Relaxed structures from a DFT study of Bi on Ta's site in LiTaO3 (R3c)

They can include metastable forms and reference structures, such as a clean host or a free molecule. Learned potentials proposed many of the starting structures, and made any amorphous part.

A periodic cell (BiLi16O48Ta15), relaxed in r2SCAN with forces of up to 0.16 eV/Å left:
80
Lattice="5.1374 -8.8982 0 -5.1374 -8.8982 0 -5.1374 -2.9661 -9.201" pbc="T T T"
Li -2.569 -16.314 -9.163
Li -5.129 -11.868 -9.164
Li -2.563 -7.413 -9.165
Ta -5.137 -14.832 -8.481
Ta -7.68 -10.374 -8.494
Ta -2.587 -10.363 -8.492
Ta -5.141 -5.954 -8.49
O -4.245 -19.403 -7.577
O -1.614 -11.773 -7.584
O -4.397 -4.419 -7.575
O -4.127 -16.147 -7.518
O -6.782 -15.044 -7.52
O -1.638 -15.036 -7.518
O -4.497 -13.293 -7.524
O -6.705 -11.695 -7.514
O -4.22 -10.584 -7.521
O -1.925 -8.852 -7.525
O -7.051 -8.843 -7.526
O -4.134 -7.265 -7.519
Li -2.581 -13.39 -6.863
Li -7.663 -13.349 -6.859
Li -5.136 -8.897 -6.856
Li -0.022 -8.861 -6.85
Ta -2.574 -16.321 -6.172
Ta -5.128 -11.872 -6.172
Bi 0.002 -11.866 -6.212
Ta -2.569 -7.409 -6.17
O -3.576 -17.65 -5.221
O -3.23 -14.797 -5.216
O -1.03 -13.339 -5.214
O -6.116 -13.197 -5.211
O -3.479 -12.067 -5.214
O -5.767 -10.331 -5.22
O -0.759 -10.237 -5.211
O -3.572 -8.729 -5.213
O -6.065 -7.628 -5.212
O -0.923 -7.6 -5.211
O -3.215 -5.872 -5.225
O -3.352 -3.119 -5.203
Li 0.006 -5.932 -4.564
Li -2.598 -10.361 -4.535
Li 2.595 -10.354 -4.543
Li -5.129 -5.965 -4.547
Ta -2.559 -13.347 -3.877
Ta -5.138 -8.899 -3.881
Ta -0.002 -8.904 -3.874
Ta -2.568 -4.442 -3.873
O -1.648 -18.012 -2.924
O -1.578 -14.671 -2.893
O -4.221 -13.555 -2.92
O 0.921 -13.545 -2.925
O -1.914 -11.817 -2.924
O -4.122 -10.217 -2.923
O 1.002 -10.228 -2.923
O -1.642 -9.091 -2.895
O -4.496 -7.358 -2.929
O 0.656 -7.366 -2.92
O -1.564 -5.784 -2.919
O -1.904 -2.929 -2.896
Li 0.003 -11.865 -2.251
Li -2.575 -7.412 -2.265
Li 2.575 -7.42 -2.263
Li 0.012 -2.958 -2.265
Ta 0 -14.833 -1.578
Ta -2.564 -10.381 -1.575
Ta 2.571 -10.388 -1.576
Ta 0 -5.931 -1.601
O -1.007 -16.152 -0.629
O -0.639 -13.295 -0.62
O -3.571 -11.715 -0.632
O 1.567 -11.706 -0.615
O -0.92 -10.587 -0.612
O -3.208 -8.847 -0.627
O 1.922 -8.846 -0.634
O -0.998 -7.257 -0.622
O -3.48 -6.132 -0.632
O 1.646 -6.139 -0.619
O -0.643 -4.407 -0.619
O -0.919 -1.696 -0.621
Li -0.003 -17.789 -0.007

A periodic cell (BiLi16O48Ta15, charge +2), relaxed in r2SCAN with forces of up to 0.30 eV/Å left:
80
Lattice="5.1374 -8.8982 0 -5.1374 -8.8982 0 -5.1374 -2.9661 -9.201" pbc="T T T"
Li -2.652 -16.35 -9.123
Li -7.695 -16.19 -9.135
Li -5.11 -11.873 -9.12
Ta -2.575 -10.282 -8.654
Ta -5.293 -6.043 -8.625
Ta -5.109 -14.835 -8.464
Ta -7.69 -10.388 -8.424
O -0.086 -12.861 -7.883
O -1.443 -12.124 -7.634
O -4.122 -16.167 -7.501
O -1.696 -15.061 -7.516
O -6.769 -15.05 -7.519
O -4.461 -13.34 -7.475
O -6.635 -11.695 -7.503
O -4.045 -10.699 -7.501
O -7.02 -8.854 -7.484
O -1.933 -8.869 -7.527
O -4.162 -7.128 -7.513
O -4.201 -19.368 -7.419
Li -5.168 -17.713 -6.902
Li -5.107 -8.893 -6.829
Li -2.593 -13.482 -6.743
Li -7.416 -13.36 -6.71
Ta -2.566 -16.348 -6.154
Ta -5.06 -11.876 -6.157
Ta -2.571 -7.403 -6.189
Bi 0.044 -11.758 -6.005
O -3.213 -5.843 -5.255
O -3.24 -3.164 -5.283
O -3.602 -17.651 -5.193
O -3.18 -14.8 -5.167
O -6.078 -13.21 -5.197
O -3.428 -12.093 -5.174
O -5.707 -10.337 -5.23
O -0.89 -10.165 -5.195
O -3.589 -8.711 -5.242
O -6.063 -7.621 -5.191
O -0.936 -7.57 -5.189
O -0.964 -13.31 -5.142
Li -5.09 -14.824 -4.717
Li -7.611 -10.36 -4.578
Li -2.679 -10.36 -4.508
Li -5.101 -5.977 -4.549
Ta -5.122 -8.885 -3.882
Ta -0.032 -8.861 -3.866
Ta -2.543 -4.495 -3.86
Ta -2.564 -13.357 -3.809
O -1.655 -18.036 -2.97
O 0.949 -10.266 -2.984
O -1.944 -2.936 -2.969
O -1.572 -14.687 -2.85
O 0.938 -13.562 -2.913
O -4.096 -10.183 -2.898
O -4.489 -7.364 -2.903
O 0.693 -7.36 -2.884
O -1.559 -5.834 -2.89
O -4.215 -13.523 -2.842
O -1.923 -11.819 -2.848
O -1.629 -9.05 -2.836
Li -2.517 -16.349 -2.495
Li -5.177 -11.785 -2.396
Li -0.016 -11.887 -2.206
Li -2.608 -7.432 -2.189
Ta 0.033 -14.816 -1.564
Ta 2.493 -10.403 -1.644
Ta -0.028 -5.988 -1.634
Ta -2.526 -10.357 -1.542
O -0.963 -1.801 -0.81
O 1.935 -8.839 -0.67
O -0.943 -16.2 -0.597
O -0.641 -13.31 -0.603
O 1.541 -11.727 -0.64
O -0.898 -10.579 -0.58
O -3.18 -8.817 -0.582
O -0.965 -7.244 -0.563
O -3.474 -6.151 -0.585
O 1.654 -6.09 -0.568
O -0.711 -4.451 -0.6
O -3.6 -11.568 -0.474
Li -5.114 -8.977 -0.427

A periodic cell (BiLi16O48Ta15, charge -2), relaxed in r2SCAN with forces of up to 0.39 eV/Å left:
80
Lattice="5.1374 -8.8982 0 -5.1374 -8.8982 0 -5.1374 -2.9661 -9.201" pbc="T T T"
Li -5.146 -11.839 -9.183
Li -7.674 -7.416 -9.176
Li -2.579 -7.439 -9.18
Li 0 -11.86 -9.083
Ta -5.137 -14.831 -8.481
Ta -7.693 -10.363 -8.483
Ta -2.589 -10.379 -8.481
Ta -5.125 -5.951 -8.485
O -4.228 -19.329 -7.671
O -1.693 -11.791 -7.664
O -4.341 -4.476 -7.663
O -4.137 -16.161 -7.532
O -6.786 -15.027 -7.53
O -1.652 -15.048 -7.522
O -4.477 -13.297 -7.537
O -6.689 -11.704 -7.521
O -4.235 -10.573 -7.527
O -7.037 -8.841 -7.528
O -1.924 -8.837 -7.528
O -4.135 -7.282 -7.523
Li -2.548 -13.37 -6.852
Li -5.137 -8.895 -6.888
Li -0.025 -8.895 -6.852
Li -2.547 -4.421 -6.845
Ta -2.595 -16.303 -6.169
Ta -5.127 -11.897 -6.167
Ta -2.548 -7.396 -6.167
Bi 0.004 -11.86 -6.078
O -3.585 -17.663 -5.239
O -3.323 -14.849 -5.203
O -1.147 -13.534 -5.184
O -6.031 -13.247 -5.205
O -3.462 -12.067 -5.231
O -5.744 -10.341 -5.211
O -0.871 -10.051 -5.169
O -3.575 -8.706 -5.205
O -6.084 -7.644 -5.205
O -0.925 -7.503 -5.196
O -3.227 -5.859 -5.238
O -3.119 -3.119 -5.174
Li -2.626 -10.36 -4.535
Li -7.656 -10.332 -4.541
Li -5.12 -5.99 -4.543
Li -0.001 -5.927 -4.476
Ta -2.531 -13.373 -3.885
Ta -5.138 -8.899 -3.893
Ta -0.037 -8.918 -3.888
Ta -2.565 -4.401 -3.884
O 0.902 -13.53 -2.956
O -1.892 -11.812 -2.954
O 1 -10.249 -2.951
O -1.649 -18.02 -2.935
O -4.238 -13.561 -2.939
O -4.115 -10.216 -2.936
O -4.501 -7.353 -2.942
O 0.66 -7.359 -2.93
O -1.547 -5.788 -2.942
O -1.613 -14.691 -2.821
O -1.638 -9.052 -2.817
O -1.872 -2.953 -2.819
Li 0.003 -11.862 -2.25
Li -2.549 -7.366 -2.226
Li 2.528 -7.42 -2.224
Li 0.035 -2.995 -2.23
Ta 0 -14.841 -1.575
Ta -2.57 -10.376 -1.578
Ta 2.576 -10.384 -1.576
Ta 0.002 -5.933 -1.624
O -3.572 -11.751 -0.689
O 1.89 -8.827 -0.689
O -3.447 -6.114 -0.692
O -0.984 -16.156 -0.62
O -0.631 -13.295 -0.619
O 1.56 -11.7 -0.615
O -0.921 -10.597 -0.613
O -3.222 -8.868 -0.617
O -1.008 -7.258 -0.648
O 1.65 -6.139 -0.642
O -0.644 -4.409 -0.638
O -0.929 -1.675 -0.611

A periodic cell (BiLi16O48Ta15, charge -1, atomic moments summing to 0.9 μB), relaxed in r2SCAN with forces of up to 0.20 eV/Å left:
80
Lattice="5.1374 -8.8982 0 -5.1374 -8.8982 0 -5.1374 -2.9661 -9.201" pbc="T T T"
Li -5.139 -11.85 -9.18
Li -7.687 -7.415 -9.172
Li -2.574 -7.427 -9.177
Li 0.001 -11.86 -9.115
Ta -5.137 -14.831 -8.485
Ta -7.688 -10.366 -8.487
Ta -2.589 -10.373 -8.486
Ta -5.131 -5.952 -8.488
O -4.236 -19.365 -7.632
O -1.656 -11.782 -7.631
O -4.37 -4.448 -7.626
O -4.132 -16.155 -7.526
O -6.783 -15.035 -7.525
O -1.645 -15.044 -7.521
O -4.486 -13.296 -7.531
O -6.697 -11.699 -7.519
O -4.228 -10.578 -7.525
O -7.043 -8.844 -7.528
O -1.924 -8.846 -7.527
O -4.134 -7.273 -7.523
Li -2.56 -13.369 -6.857
Li -5.137 -8.895 -6.883
Li -0.018 -8.883 -6.856
Li -2.543 -4.433 -6.849
Ta -2.586 -16.311 -6.173
Ta -5.127 -11.885 -6.173
Ta -2.557 -7.402 -6.171
Bi 0.001 -11.863 -6.129
O -3.585 -17.658 -5.233
O -3.277 -14.828 -5.204
O -1.096 -13.452 -5.199
O -6.072 -13.22 -5.206
O -3.467 -12.072 -5.227
O -5.753 -10.338 -5.216
O -0.827 -10.131 -5.187
O -3.574 -8.715 -5.211
O -6.076 -7.637 -5.21
O -0.927 -7.549 -5.199
O -3.22 -5.862 -5.233
O -3.22 -3.119 -5.19
Li -2.529 -19.234 -4.548
Li -2.622 -10.368 -4.544
Li -5.115 -5.981 -4.55
Li 0.002 -5.926 -4.508
Ta -2.546 -13.362 -3.873
Ta -5.138 -8.899 -3.891
Ta -0.019 -8.907 -3.874
Ta -2.565 -4.423 -3.871
O -1.648 -18.02 -2.934
O -1.601 -14.682 -2.851
O -4.233 -13.559 -2.932
O 0.911 -13.538 -2.944
O -1.904 -11.816 -2.942
O -4.115 -10.215 -2.934
O 1 -10.238 -2.94
O -4.502 -7.353 -2.939
O 0.66 -7.361 -2.925
O -1.553 -5.789 -2.934
O -1.886 -2.945 -2.853
O -1.637 -9.067 -2.849
Li 0.003 -11.863 -2.24
Li -2.555 -7.381 -2.233
Li 2.543 -7.419 -2.231
Li 0.026 -2.983 -2.237
Ta 0.001 -14.841 -1.576
Ta -2.57 -10.375 -1.577
Ta 2.576 -10.385 -1.577
Ta 0.001 -5.932 -1.607
O -3.575 -11.734 -0.668
O 1.907 -8.833 -0.669
O -3.46 -6.125 -0.668
O -0.994 -16.153 -0.622
O -0.632 -13.296 -0.621
O 1.562 -11.7 -0.617
O -0.923 -10.596 -0.614
O -3.216 -8.858 -0.619
O -1.003 -7.259 -0.639
O 1.649 -6.137 -0.634
O -0.645 -4.409 -0.631
O -0.925 -1.685 -0.615

A periodic cell (BiLi16O48Ta15, charge +1, atomic moments summing to 0.9 μB), relaxed in r2SCAN with forces of up to 0.32 eV/Å left:
80
Lattice="5.1374 -8.8982 0 -5.1374 -8.8982 0 -5.1374 -2.9661 -9.201" pbc="T T T"
Li -2.634 -16.347 -9.124
Li -7.705 -16.204 -9.135
Li -5.116 -11.859 -9.123
Ta -2.554 -10.31 -8.635
Ta -5.298 -6.02 -8.623
Ta -5.107 -14.834 -8.462
Ta -7.69 -10.379 -8.419
O -0.157 -12.843 -7.935
O -1.509 -12.145 -7.709
O -4.179 -19.323 -7.479
O -4.125 -16.175 -7.509
O -1.705 -15.065 -7.518
O -6.771 -15.04 -7.524
O -4.452 -13.343 -7.48
O -6.624 -11.695 -7.504
O -4.036 -10.707 -7.496
O -1.935 -8.864 -7.53
O -7.003 -8.843 -7.483
O -4.162 -7.11 -7.513
Li -0.03 -8.833 -6.891
Li -5.099 -8.892 -6.84
Li -2.583 -13.487 -6.724
Li -7.41 -13.344 -6.691
Ta -2.563 -7.394 -6.184
Ta -2.576 -16.348 -6.148
Ta -5.058 -11.89 -6.149
Bi 0.047 -11.77 -5.954
O -3.219 -5.845 -5.255
O -3.149 -3.171 -5.264
O -3.604 -17.662 -5.2
O -3.224 -14.828 -5.159
O -6.04 -13.236 -5.194
O -3.43 -12.092 -5.167
O -5.699 -10.34 -5.225
O -0.923 -10.091 -5.169
O -3.591 -8.703 -5.243
O -6.068 -7.623 -5.187
O -0.934 -7.53 -5.189
O -1.041 -13.412 -5.124
Li -5.093 -14.826 -4.649
Li -7.605 -10.365 -4.581
Li -2.684 -10.359 -4.509
Li -5.105 -5.989 -4.542
Ta -5.124 -8.884 -3.886
Ta -0.051 -8.877 -3.881
Ta -2.55 -4.471 -3.872
Ta -2.533 -13.375 -3.817
O -1.657 -18.032 -2.976
O 0.949 -10.273 -2.992
O 0.925 -13.556 -2.927
O -1.92 -11.821 -2.85
O -4.095 -10.181 -2.899
O -4.486 -7.364 -2.906
O 0.687 -7.355 -2.894
O -1.552 -5.82 -2.896
O -1.934 -2.942 -2.948
O -1.59 -14.706 -2.808
O -4.217 -13.525 -2.844
O -1.628 -9.033 -2.807
Li -2.538 -16.362 -2.451
Li -5.17 -11.793 -2.393
Li -0.017 -11.886 -2.207
Li -2.597 -7.411 -2.18
Ta 0.039 -14.815 -1.562
Ta 2.492 -10.403 -1.649
Ta -0.017 -5.986 -1.646
Ta -2.521 -10.35 -1.543
O -0.96 -1.807 -0.847
O 1.921 -8.832 -0.698
O -0.928 -16.202 -0.594
O -0.641 -13.309 -0.601
O 1.542 -11.728 -0.64
O -0.892 -10.579 -0.582
O -3.178 -8.817 -0.585
O -0.959 -7.238 -0.576
O -3.454 -6.133 -0.616
O 1.662 -6.116 -0.561
O -0.698 -4.44 -0.593
O -3.596 -11.561 -0.471
Li -5.107 -8.977 -0.447

A periodic cell (BiLi16O48Ta15, charge +2), relaxed in r2SCAN with forces of up to 0.48 eV/Å left:
80
Lattice="5.1374 -8.8982 0 -5.1374 -8.8982 0 -5.1374 -2.9661 -9.201" pbc="T T T"
Li -2.572 -16.304 -9.09
Ta -5.165 -14.849 -8.518
Ta -7.67 -10.357 -8.475
Ta -2.579 -10.33 -8.517
Ta -5.14 -5.982 -8.468
O -4.259 -19.335 -7.595
O -4.552 -13.262 -7.584
O -1.593 -11.776 -7.588
O -4.217 -10.558 -7.567
O -4.12 -16.114 -7.516
O -6.788 -15.064 -7.539
O -1.633 -14.998 -7.456
O -6.764 -11.705 -7.466
O -1.879 -8.864 -7.525
O -7.077 -8.824 -7.515
O -4.13 -7.269 -7.489
O -4.415 -4.452 -7.455
Li -2.658 -13.363 -7.385
Li -5.12 -17.685 -6.849
Li -5.157 -8.87 -6.838
Li -2.527 -4.522 -6.836
Ta -5.176 -11.843 -6.257
Bi 0.074 -11.77 -6.278
Ta -2.533 -7.446 -6.185
Ta -2.599 -16.277 -6.135
O -3.419 -11.987 -5.323
O -3.589 -17.647 -5.215
O -3.305 -14.77 -5.171
O -6.043 -13.166 -5.188
O -5.748 -10.323 -5.236
O -0.781 -10.299 -5.157
O -3.577 -8.696 -5.195
O -6.091 -7.658 -5.216
O -0.896 -7.66 -5.216
O -3.094 -5.86 -5.228
O -3.347 -3.116 -5.179
Li -4.872 -6.251 -4.696
Li -0.059 -5.983 -4.592
Li -2.527 -19.226 -4.543
O -0.947 -13.768 -4.538
Li -2.595 -10.292 -4.504
Ta -2.829 -13.173 -3.968
Ta -5.159 -8.92 -3.877
Ta -2.505 -4.434 -3.86
Ta 0.03 -8.895 -3.839
O -1.37 -14.409 -3.222
O -4.503 -7.325 -2.965
O -1.657 -18.01 -2.919
O -2.015 -11.775 -2.942
O -4.145 -10.2 -2.897
O 1.011 -10.241 -2.903
O -1.635 -9.086 -2.894
O 0.674 -7.369 -2.876
O -1.528 -5.803 -2.908
O -1.841 -2.908 -2.898
O -4.277 -13.509 -2.849
O 1.047 -13.493 -2.843
Li -0.074 -11.868 -2.338
Li -2.569 -7.438 -2.34
Li 2.537 -7.545 -2.181
Li 0.001 -2.904 -2.169
Ta 0.12 -14.792 -1.6
Ta -2.571 -10.353 -1.559
Ta 2.585 -10.432 -1.584
Ta -0.03 -5.954 -1.549
O -1.048 -16.065 -0.756
O -0.645 -13.281 -0.672
O -3.582 -11.673 -0.576
O 1.601 -11.7 -0.568
O -0.918 -10.585 -0.642
O 1.98 -8.854 -0.624
O -3.226 -8.811 -0.623
O -0.986 -7.287 -0.579
O -3.439 -6.102 -0.621
O 1.657 -6.116 -0.629
O -0.655 -4.424 -0.557
O -0.914 -1.702 -0.586
Li -5.174 -8.864 -0.162
Li 0.071 -8.946 -0.053
Li -2.554 -13.316 -0.001

A periodic cell (BiLi38O114Ta37, charge +2), relaxed in r2SCAN:
190
Lattice="7.706 10.3812 4.6005 12.8434 -1.483 -4.6005 -5.1374 11.8642 -4.6005" pbc="T T T"
O 7.626 9.369 -7.9
O 6.283 10.114 -7.667
O 8.633 11.779 -7.472
Li 7.681 13.425 -6.879
Li 5.107 8.769 -6.797
Li 10.542 8.89 -6.696
Ta 10.275 5.972 -6.198
Ta 2.617 10.348 -6.207
Ta 10.248 14.82 -6.203
Bi 7.762 10.499 -6.025
O 9.251 4.655 -5.26
O 9.647 7.53 -5.256
O 9.614 10.21 -5.267
O 1.967 11.91 -5.259
O 11.817 17.944 -5.251
O 12.188 3.023 -5.236
O 6.781 5.717 -5.236
O 11.908 5.741 -5.228
O 4.507 7.457 -5.226
O 6.743 8.922 -5.201
O 1.597 9.063 -5.227
O 11.904 9.054 -5.215
O -0.893 10.193 -5.238
O 4.271 10.157 -5.246
O 12.215 11.922 -5.239
O 6.851 12.091 -5.206
O 4.133 13.52 -5.249
O 9.252 13.502 -5.228
O 11.912 14.617 -5.231
O 6.792 14.674 -5.218
O 9.623 16.351 -5.23
Li 10.275 3.061 -4.58
Li 2.583 7.41 -4.57
Li 7.747 7.373 -4.562
Li 12.864 7.409 -4.606
Li 0.011 11.872 -4.583
Li 7.7 16.344 -4.562
Li 12.743 16.286 -4.575
Li 5.05 11.878 -4.544
Li 10.336 11.908 -4.54
Ta 10.249 0.122 -4.085
Ta 15.258 17.673 -4.066
Ta 7.709 4.452 -3.884
Ta 12.845 4.465 -3.895
Ta 0.027 8.919 -3.889
Ta 5.15 8.903 -3.86
Ta -2.555 13.35 -3.88
Ta 2.559 13.32 -3.933
Ta 12.827 13.383 -3.915
Ta 10.267 17.773 -3.884
Ta 10.309 8.878 -3.831
Ta 7.713 13.399 -3.845
O 8.732 3.127 -2.956
O 3.595 12.034 -2.953
O 8.708 12.02 -2.958
O 13.705 17.559 -2.968
O 8.766 -0.287 -2.939
O 5.798 1.537 -2.93
O 10.941 1.489 -2.943
O 3.573 3.125 -2.931
O 13.846 3.131 -2.937
O 6.064 4.249 -2.932
O 11.193 4.233 -2.944
O 3.206 5.985 -2.939
O 8.362 5.993 -2.944
O 13.493 5.977 -2.921
O 11.292 7.543 -2.915
O 1.006 7.582 -2.935
O 6.14 7.569 -2.909
O -1.622 8.72 -2.926
O 3.497 8.699 -2.929
O 8.645 8.713 -2.935
O 13.767 8.698 -2.925
O 5.802 10.439 -2.93
O 10.945 10.423 -2.902
O 16.064 10.437 -2.933
O 0.667 10.452 -2.937
O -1.56 12.019 -2.933
O 13.833 12.013 -2.935
O 0.931 13.145 -2.948
O 11.197 13.136 -2.943
O 6.074 13.188 -2.88
O 16.323 13.156 -2.929
O -1.908 14.886 -2.932
O 3.238 14.871 -2.943
O 8.364 14.915 -2.909
O 13.499 14.866 -2.929
O 11.267 16.448 -2.932
O 1.004 16.463 -2.946
O 6.136 16.485 -2.918
O 16.382 16.631 -2.923
O 3.474 17.61 -2.916
O 8.618 17.606 -2.927
O 10.933 19.294 -2.921
Li 7.747 1.469 -2.298
Li 5.129 5.931 -2.281
Li 10.279 5.919 -2.257
Li 15.396 5.906 -2.28
Li -0.013 5.952 -2.29
Li 2.589 10.387 -2.278
Li 12.831 10.365 -2.262
Li -0.009 14.832 -2.292
Li 5.168 14.84 -2.264
Li 10.271 14.828 -2.26
Li 15.425 14.872 -2.262
Li 7.716 19.3 -2.282
Li 7.712 10.386 -2.235
Ta 17.907 7.395 -1.657
Ta 15.326 11.888 -1.658
Ta 2.596 16.228 -1.663
Ta 0.025 3.004 -1.603
Ta 5.142 2.962 -1.596
Ta 10.292 2.971 -1.585
Ta 2.565 7.419 -1.593
Ta 7.705 7.406 -1.585
Ta 12.864 7.412 -1.571
Ta 0.026 11.881 -1.584
Ta 5.143 11.885 -1.586
Ta 10.285 11.868 -1.582
Ta 12.842 16.302 -1.576
Ta 7.705 16.35 -1.566
Ta 5.165 20.775 -1.581
O 1.631 20.448 -0.842
O 4.484 4.498 -0.654
O 4.21 7.192 -0.656
O 17.35 8.948 -0.67
O 19.581 10.514 -0.651
O 1.945 0.082 -0.641
O 4.14 1.657 -0.614
O 1.644 2.769 -0.617
O 6.789 2.766 -0.63
O 9.631 4.499 -0.63
O 1.552 6.1 -0.635
O 6.711 6.089 -0.633
O 11.84 6.109 -0.608
O 9.355 7.211 -0.622
O 14.503 7.208 -0.622
O 1.924 8.964 -0.646
O 7.08 8.951 -0.637
O 12.217 8.95 -0.62
O 9.276 10.549 -0.636
O 4.141 10.558 -0.631
O 14.434 10.551 -0.626
O 1.676 11.687 -0.635
O 6.791 11.673 -0.631
O 11.931 11.661 -0.626
O 17.071 11.705 -0.628
O 4.493 13.412 -0.621
O 9.628 13.402 -0.639
O 14.774 13.393 -0.63
O 1.568 14.981 -0.642
O 6.694 15.023 -0.614
O 11.835 14.976 -0.63
O 4.196 16.132 -0.626
O 9.349 16.116 -0.618
O 1.846 17.787 -0.635
O 7.06 17.88 -0.625
O 4.12 19.547 -0.515
Li 2.563 4.455 0.023
Li 7.7 4.455 -0.018
Li 5.143 8.887 -0.021
Li 10.278 8.905 0.026
Li 15.429 8.885 0.031
Li 12.845 13.347 0.037
Li 2.589 13.356 0.007
Li 7.702 13.365 0.014
Li 5.142 17.857 0.052
Ta 5.114 5.908 0.692
Ta 10.268 5.933 0.72
Ta 2.551 10.397 0.694
Ta 7.707 10.393 0.701
Ta 12.859 10.384 0.716
Ta 10.285 14.832 0.708
Ta 5.134 14.853 0.713
O 5.735 7.471 1.59
O 3.541 9.04 1.633
O 6.052 10.178 1.639
O 3.479 5.715 1.666
O 10.896 7.464 1.703
O 8.716 9.09 1.689
O 13.901 9.079 1.663
O 11.217 10.176 1.679
O 8.346 11.918 1.678
O 6.132 13.533 1.677
O 8.623 14.628 1.669
O 5.742 16.41 1.661
Li 7.64 7.474 2.144
Li 5.144 11.858 2.133
Li 10.272 11.865 2.339
Li 7.716 10.317 4.134

A periodic cell (BiLi38O114Ta37, charge -2), relaxed in r2SCAN:
190
Lattice="7.706 10.3812 4.6005 12.8434 -1.483 -4.6005 -5.1374 11.8642 -4.6005" pbc="T T T"
Li 7.708 10.384 -9.103
O 8.489 8.874 -7.653
O 6.017 10.457 -7.655
O 8.62 11.807 -7.656
Li 5.147 8.873 -6.844
Li 10.297 8.913 -6.841
Li 7.686 13.356 -6.847
Ta 10.268 5.943 -6.173
Ta 2.586 10.38 -6.172
Ta 10.271 14.815 -6.173
Bi 7.709 10.381 -6.078
O 12.205 3.007 -5.216
O 9.267 4.614 -5.212
O 6.761 5.707 -5.209
O 11.918 5.715 -5.217
O 4.365 7.395 -5.178
O 9.638 7.465 -5.206
O 6.552 8.718 -5.161
O 11.964 8.977 -5.179
O 1.563 9.068 -5.216
O -0.926 10.175 -5.215
O 4.218 10.167 -5.205
O 9.725 10.213 -5.158
O 1.936 11.915 -5.214
O 12.229 11.896 -5.21
O 6.844 12.209 -5.157
O 4.136 13.537 -5.209
O 9.267 13.509 -5.207
O 11.923 14.612 -5.214
O 6.795 14.767 -5.179
O 9.645 16.359 -5.218
O 11.848 17.96 -5.214
Li 10.279 2.969 -4.55
Li 7.726 7.349 -4.535
Li 2.522 7.417 -4.527
Li 12.867 7.369 -4.528
Li 0.007 11.858 -4.55
Li 5.074 11.882 -4.532
Li 10.325 11.913 -4.535
Li 12.841 16.309 -4.549
Li 7.736 16.353 -4.528
Ta 10.267 0.001 -3.877
Ta 7.706 4.437 -3.87
Ta 12.855 4.448 -3.879
Ta -0.004 8.887 -3.878
Ta 5.164 8.863 -3.868
Ta 10.293 8.935 -3.868
Ta 7.666 13.341 -3.868
Ta 12.855 13.349 -3.87
Ta -2.56 13.352 -3.878
Ta 2.563 13.352 -3.87
Ta 10.271 17.804 -3.878
Ta 15.417 17.786 -3.877
O 8.605 -0.189 -2.922
O 5.803 1.535 -2.915
O 10.913 1.541 -2.913
O 3.579 3.12 -2.922
O 8.709 3.137 -2.91
O 13.853 3.122 -2.916
O 6.055 4.247 -2.914
O 11.196 4.248 -2.929
O 3.205 5.952 -2.894
O 8.34 5.992 -2.927
O 13.512 5.969 -2.916
O 11.327 7.543 -2.911
O 0.985 7.56 -2.914
O -1.651 8.688 -2.916
O 3.441 8.664 -2.912
O 8.622 8.699 -2.932
O 13.794 8.696 -2.894
O 0.653 10.426 -2.93
O 5.794 10.428 -2.93
O 16.06 10.436 -2.924
O -1.549 12.025 -2.912
O 3.593 12.027 -2.927
O 8.707 12.014 -2.931
O 13.845 12.016 -2.913
O 0.935 13.135 -2.911
O 11.192 13.12 -2.928
O 16.321 13.154 -2.915
O -1.894 14.889 -2.923
O 3.223 14.878 -2.915
O 8.357 14.933 -2.911
O 13.479 14.868 -2.911
O 16.413 16.44 -2.921
O 0.999 16.453 -2.914
O 6.125 16.494 -2.893
O 11.274 16.467 -2.928
O 3.485 17.586 -2.924
O 8.627 17.613 -2.915
O 13.761 17.574 -2.913
O 10.922 19.331 -2.916
O 6.078 7.548 -2.797
O 10.977 10.384 -2.796
O 6.07 13.209 -2.796
Li -0.003 5.923 -2.255
Li 10.277 5.939 -2.269
Li 15.422 5.929 -2.254
Li 2.578 10.373 -2.269
Li 10.269 14.823 -2.268
Li 7.704 19.285 -2.254
Li 7.721 1.494 -2.249
Li 5.12 5.907 -2.225
Li 7.708 10.38 -2.242
Li 12.875 10.374 -2.223
Li 0.007 14.809 -2.249
Li 15.394 14.832 -2.249
Li 5.128 14.856 -2.224
Ta 0.02 2.963 -1.569
Ta 5.141 2.962 -1.575
Ta 10.31 2.976 -1.554
Ta 2.58 7.426 -1.584
Ta 7.698 7.412 -1.571
Ta 12.831 7.414 -1.584
Ta 17.976 7.429 -1.568
Ta -0.003 11.827 -1.554
Ta 5.144 11.873 -1.571
Ta 10.284 11.853 -1.571
Ta 15.416 11.864 -1.575
Ta 2.568 16.312 -1.575
Ta 7.715 16.297 -1.584
Ta 12.818 16.335 -1.553
Ta 5.129 20.745 -1.568
O 1.694 2.782 -0.671
O 17.297 8.971 -0.671
O 4.135 19.387 -0.67
O 1.94 0.046 -0.633
O 4.16 1.631 -0.638
O 6.79 2.765 -0.612
O 4.502 4.499 -0.619
O 9.617 4.52 -0.63
O 1.558 6.088 -0.621
O 6.727 6.084 -0.584
O 11.849 6.09 -0.604
O 4.21 7.194 -0.6
O 9.36 7.22 -0.619
O 14.502 7.2 -0.621
O 1.924 8.941 -0.605
O 7.069 8.948 -0.609
O 12.218 8.944 -0.601
O 4.146 10.531 -0.618
O 9.27 10.542 -0.607
O 14.407 10.544 -0.617
O 19.543 10.552 -0.632
O 1.678 11.658 -0.629
O 6.788 11.651 -0.608
O 11.92 11.678 -0.585
O 17.06 11.681 -0.639
O 4.479 13.379 -0.585
O 9.621 13.391 -0.62
O 14.764 13.393 -0.612
O 1.573 14.983 -0.611
O 6.699 15.003 -0.6
O 11.831 14.963 -0.629
O 4.218 16.099 -0.619
O 9.354 16.111 -0.604
O 1.907 17.829 -0.64
O 7.067 17.854 -0.622
O 1.643 20.543 -0.631
Li 7.715 4.443 0.047
Li 2.579 4.457 0.036
Li 5.14 8.889 0.042
Li 10.284 8.9 0.042
Li 15.402 8.898 0.037
Li 2.565 13.341 0.047
Li 7.702 13.349 0.041
Li 12.846 13.353 0.047
Li 5.145 17.782 0.037
Ta 5.142 5.929 0.738
Ta 10.272 5.935 0.721
Ta 2.577 10.38 0.72
Ta 7.708 10.379 0.733
Ta 12.845 10.382 0.739
Ta 5.136 14.828 0.739
Ta 10.274 14.822 0.72
O 3.494 5.725 1.691
O 5.784 7.463 1.68
O 10.927 7.473 1.667
O 3.58 9.047 1.669
O 8.706 9.052 1.684
O 13.847 9.059 1.692
O 6.059 10.179 1.683
O 11.197 10.173 1.681
O 8.359 11.909 1.682
O 6.143 13.506 1.681
O 8.616 14.621 1.667
O 5.783 16.358 1.69
Li 7.702 7.406 2.342
Li 5.137 11.87 2.342
Li 10.284 11.86 2.341
